DFT results

compound & space group & functional & remark & result & expt. \\
\hline
TaTiN2 & P-6 & PET-OMAD-S (machine-learned potential) & without LO-TO splitting & highest optical phonon frequency at Γ 713 cm^-1 & - \\
rhombohedral As1 Ga1 & R$\bar{3}$m, rhombohedral & DFT (PBEsol) & - & volume 23 Å3/atom & As1 Ga1 (F-43m): volume 22.59 Å³/atom (diffraction) \\